Q: What does HISS give for tetragonal LaNbO4 (I41/amd)?
A: The volume is 16.3 Å³/atom.
In the lab, LaNbO4 (C2/c) shows a volume of 13.95 Å³/atom (diffraction).

Q: What does SCAN give for orthorhombic Na2InI3 (Immm)?
A: The volume is 36.7 Å³/atom.

Task: estimate the SevenNet-0 (machine-learned potential) result for rhombohedral CsCu2BiCl6 (R-3) (-1% uniaxial strain along [0001]).
Answer: volume 34.0 Å³/atom

Q: What does PBEsol give for monoclinic Ca5NbO6 (C2/m) (+1.2% uniaxial strain along [100])?
A: The volume is 12.8 Å³/atom.

Q: What does HSE12s give for orthorhombic MnPtNi4 (Cmmm) (+0.75% uniaxial strain along [100])?
A: The volume is 13.5 Å³/atom.

Task: estimate the r2SCAN result for monoclinic Na2YBiTe3Se (Pm).
Answer: volume 31.0 Å³/atom

Q: What does PBEsol give for Cu2AlGaS4 (I-4)?
A: The volume is 18.2 Å³/atom.

Task: estimate the PBEsol result for Hg4S3Te (Amm2).
Answer: volume 27.5 Å³/atom

Q: What does r²SCAN+rVV10 give for Cu2Ag5 (C2/m)?
A: The volume is 15.4 Å³/atom.

Q: What does HSE06 give for In3Al2AsSb4 (R3m)?
A: The volume is 31.3 Å³/atom.

Task: estimate the r2SCAN result for trigonal InAuNiSn (P3m1) (+1.5% biaxial strain in the (11-20) plane).
Answer: volume 19.7 Å³/atom

Task: estimate the MACE-MPA-0 (machine-learned potential) result for monoclinic Y6Sb3Te2Se (C2/m).
Answer: volume 28.8 Å³/atom

Q: What does SevenNet-l3i5 (machine-learned potential) give for rhombohedral Na2PbCdCl6 (R3) (+0.5% uniaxial strain along [1-100])?
A: The volume is 27.8 Å³/atom.

Q: What does mBEEF give for Cs3SO4H (P-43m)?
A: The volume is 24.6 Å³/atom.

Task: estimate the HISS result for tetragonal BaZn2Sb (P4mm).
Answer: volume 29.5 Å³/atom

Q: What does PET-MAD-S 1.6 (machine-learned potential) give for orthorhombic MgPb4Se4S (Immm)?
A: The volume is 27.4 Å³/atom.

Task: estimate the HSE06 result for tetragonal La2ScAg3 (P4/mmm).
Answer: volume 25.3 Å³/atom

Q: What does rMS-RPBEl give for Be4TeO3 (P-43m)?
A: The volume is 10.7 Å³/atom.

Task: estimate the rVV10 result for monoclinic InGaSe2Te (Cm) (-2.25% biaxial strain in the (001) plane).
Answer: volume 28.3 Å³/atom

Q: What does PBE0-1/3 give for triclinic AgInSnTe3Se (P1)?
A: The volume is 33.5 Å³/atom.

Task: estimate the HSE06 result for rhombohedral Cd4Hg3S6Se (R3m) (at 1 GPa).
Answer: volume 25.7 Å³/atom

Q: What does rVV10 give for 1T-PtS2 (P-3m1)?
A: The volume is 19.1 Å³/atom.
In experiments on it, the volume is 18.26 Å³/atom (diffraction).

Task: estimate the HSE06 result for KNaAl2Po3Te (C2).
Answer: volume 32.8 Å³/atom

Q: What does r²SCAN+rVV10 give for tetragonal TaNbCo2Si2 (P-4m2) (-0.75% biaxial strain in the (001) plane)?
A: The volume is 14.4 Å³/atom.